Simulation summary

1. orthorhombic Al6CoGa2 [Immm]: MACE-MPA-0 (machine-learned potential) bulk modulus 77 GPa
2. cubic CrF6NaRb2(110) surface [Fm-3m], 11.9 Å film: DFT-LDA electron affinity 3.12 eV
3. tetragonal Ge2Ni2Np [I4/mmm]: SOGGA (remark: not the ground state) density of states within about 0.2 eV of the Fermi level 2.104 states/eV per atom, spin polarisation near the Fermi level 58.05 %, largest spin moment on one atom 3.482 μB
4. orthorhombic GePd5PtSi2 [Amm2]: SevenNet-l3i5 (machine-learned potential) formation energy -0.63 eV/atom
5. trigonal Cl2PRh [P3m1]: HSE06+D3 volume 20.0 Å³/atom
6. tetragonal AlSb(100) surface [P42/mnm], 18.7 Å film: HISS+SOC computed band gap 0.86 eV [experimental value: bulk AlSb (phase not stated): band gap = 1.6 eV (indirect, conduction minimum at X)]
7. Pt3Se4Te2, vanadium at the platinum position (next to 3 Se and 3 Te) in a sheet, 1 in 9: r2SCAN meta-GGA (remark: doubtful) electron affinity 4.80 eV
8. trigonal ordered PtS0.25Se1.75 [P3m1], phosphorus at the selenium position (site 1 of 7), 1 in 21: SOGGA density of states within about 0.4 eV of the Fermi level 0.242 states/eV per atom
9. tetragonal AlBiO6Sr2(100) surface [I4/m], 11.1 Å film: HISS ionization potential 7.18 eV
10. BaCuO2 [P4/mmm], Se substituting for O, 1 in 16: SevenNet-l3i5 (machine-learned potential) substitution energy 2.82 eV
11. monoclinic Hg4O8STe [P2]: DFT-LDA (remark: doubtful: it includes the strain energy of another functional's geometry) energy of mixing from Hg2SO4 and Hg2TeO4 in the P2/c structure 10.21 meV/atom
12. orthorhombic Al7AsP6 [Imm2], neutral phosphorus-site vacancy (site 1 of 3), 28-atom cell: SCAN+rVV10 computed gap between filled and empty levels 0.000 eV
13. Ag2W2O7 [P-1], Co substituting for Ag (site 1 of 2), 1 in 8: r²SCAN+rVV10 net spin moment of the cell 2.063 μB, largest spin moment on one atom 2.173 μB
14. monoclinic As3BrO6Pb2 [P21/m], silicon at the arsenic position (site 1 of 3), 1 in 12: r²SCAN+rVV10 (remark: doubtful: differences from other cells or methods may come from unequal k-meshes, smearings or other settings) largest spin moment on one atom 0.144 μB
15. AgCu2 [P-3m1], (11-20) surface, 5.4 Å film: SG4 work function 4.19 eV
16. gamma-GeMg2O4, iron at the magnesium position, 1 in 16: r2SCAN meta-GGA substitution energy 3.51 eV
17. TaTi5In2 [I4/mmm]: r2SCAN meta-GGA volume 18.2 Å³/atom
18. orthorhombic Au5Ta [Amm2], neutral gold-site vacancy (site 3 of 5), 36-atom cell, Ta-rich: HSE06 hybrid DFT (remark: doubtful: it includes the strain energy of another functional's geometry) formation energy 0.55 eV
19. cubic Cu3Fe4LaO12 [Im-3]: HSE06 hybrid DFT (remark: doubtful) largest spin moment on one atom 3.847 μB [experimental value: ordered moment = 4 μB (for Fe, 50 K, neutron powder diffraction)]
20. hexagonal LaRh6Sn4 [P-6m2], indium at the tin position (6-fold site), 12.5% In: r2SCAN meta-GGA lattice constant a 7.555 Å, lattice constant c 4.100 Å, mean distance from the doped site to its 6 nearest neighbours 2.708 Å, change in volume per atom 0.085 %
21. epsilon-InSe [P-6m2], rhodium at the selenium position (site 1 of 2), 1 in 16: r²SCAN+rVV10 lattice constant a 4.045 Å, lattice constant c 15.87 Å, mean distance from the doped site to its 3 nearest neighbours 2.608 Å, change in volume per atom -4.503 %
22. tetragonal Bi2O2Se [I4/mmm], ruthenium at the bismuth position, 6.25% Ru: PBEsol+SOC (remark: doubtful: the moment doesn't fit the electron count, so bands are partly filled on this k-mesh) net spin moment of the cell 3.692 μB, largest spin moment on one atom 2.706 μB, largest orbital moment on one atom, in size 0.185 μB
23. cubic AgCr4Te8Zn [F-43m]: WC magnetic moment 0.82 μB/atom
24. PtPdGe4 [R-3m], Au substituting for Pt, 1 in 4: vdW-DF-cx (remark: doubtful: it includes the strain energy of another functional's geometry) substitution energy 1.17 eV
25. tetragonal ordered Ba0.5Ca0.5NiSi [P4mm]: r2SCAN meta-GGA lattice constant a 3.982 Å, lattice constant c 8.806 Å
26. wolframite InNbO4(010) surface, 17.4 Å film: MACE-MPA-0 (machine-learned potential) surface energy 0.74 J/m2
27. TlHSnF6 [P1], neutral F vacancy (site 6 of 6), 36-atom cell, from the pure elements: HSE06 hybrid DFT (remark: doubtful: it includes the strain energy of another functional's geometry) formation energy 4.15 eV
28. orthorhombic NiSi(001) surface [Pnma], 5.5 Å film: r2SCAN meta-GGA surface energy 1.99 J/m2
29. orthorhombic Ga3La4Rh [Pmm2], scandium at the lanthanum position (next to 7 Ga), 1 in 16: HSE06 hybrid DFT density of states within about 0.4 eV of the Fermi level 0.705 states/eV per atom
30. rhombohedral AsInSeZn(11-20) surface [R3m], 4.2 Å film: r²SCAN+SOC (remark: doubtful: it includes the strain energy of another functional's geometry) surface energy 0.39 J/m2
31. K4ZnCdPbSn [Cm]: DFT (PBEsol) mean distance from Zn to its 2 nearest neighbours 2.643 Å, mean distance from Cd to its 2 nearest neighbours 2.793 Å
32. monoclinic CN2O3Ti6(100) surface [C2/m], 6.4 Å film: PBEsol+DMFT largest lasting moment of a d shell in the paramagnet 0.196 μB, largest instantaneous moment of a d shell 1.503 μB, mass enhancement of the quasiparticles 1.255